Calculated properties

1. Ta2GeSi3 (space group P4mm): r2SCAN c-axis resistivity–mean free path product 17.17 10⁻¹⁶ Ω m²
2. rhombohedral NiF3 (space group R-3c): TM highest spin moment of any atom 0.890 Bohr magnetons
3. Na2InNbO4 (space group I-42m): LDA mean clamped-ion dielectric constant 4.277, static refractive index n(0) averaged over directions 2.068, double refraction (ne − no) -0.062
4. Ga5AgS8 (space group F-43m): PET-MAD-S 1.6 (machine-learned potential) cell volume per atom 19.2 Å^3/atom
5. Fe3PbSi2 (space group P-6m2): MACE-MPA-0 (machine-learned potential) G_VRH 43.73 GPa, VRH-averaged elastic modulus E 118.0 GPa, c11 229.7 GPa, c12 118.6 GPa, c13 62.71 GPa, c33 226.9 GPa
6. ordered AlP0.5Sb0.5 (space group Cm): r²SCAN+D3(BJ) cell volume per atom 24.3 Å^3/atom
7. Mn2Co3Al (space group Cmmm), biaxially strained by +0.75% in the (100) plane: r2SCAN DOS near EF (about ±0.2 eV) 0.445 states/eV per atom, spin polarisation in the vicinity of the Fermi level 52.87 %, highest spin moment of any atom 3.033 Bohr magnetons, strain-induced change in total energy 1.741 meV/atom, mean in-plane normal stress in the tension-positive convention 3.129 GPa
8. La2CuSi (space group Pmmm): MS-B86bl calculated E_gap 0.00 eV
9. Cs2NaTaTe2Se2 (space group C2): r2SCAN cell volume per atom 39.5 Å^3/atom
10. Sn2GeSTe2 (space group P3m1), 2 GPa: GLLB-SC calculated smallest direct gap 0.493 eV
11. hcp Co (space group P63/mmc), uniaxial ε_[1-100] = +2%, ε⊥ = 0: r2SCAN calculated E_gap 0.00 eV [experiment: unstrained Co (P63/mmc): band gap = 0 eV (a metal, no gap)]
12. Li2H6S3O (space group Cm): rVV10 G_VRH 4.61 GPa, VRH-averaged elastic modulus E 12.31 GPa, highest zone-center phonon frequency of the computed cell 3650 cm⁻¹, polycrystalline Poisson's ratio ν (Hill average) 0.337
13. CsMgAgS2 (space group Cmme), -3% biaxial strain in the (010) plane: r²SCAN+D3(BJ)-ATM+SOC strain-induced change in total energy 8.686 meV/atom, mean in-plane normal stress in the tension-positive convention -1.798 GPa
14. Cu3N (space group Pm-3m), uniaxially strained by -1.5% along [111]: HSE06 (remark: without LO-TO splitting) highest-frequency Γ mode without LO–TO splitting 667 cm⁻¹ [experiment: Cu3N (cubic anti-ReO3, Pm-3m): highest zone-centre phonon = 629.1 cm⁻¹ (film, FTIR reflectivity and transmissivity)]
15. SrEuCu2As2 (space group P-3m1), constrained to the SrCaCu2As2 lattice: r2SCAN DOS near EF (about ±0.2 eV) 0.526 states/eV per atom, spin polarisation in the vicinity of the Fermi level 98.14 %, highest spin moment of any atom 6.863 Bohr magnetons
16. ordered W0.5Mo0.5SiC2 (space group P3m1): r2SCAN DOS near EF (about ±0.2 eV) 0.374 states/eV per atom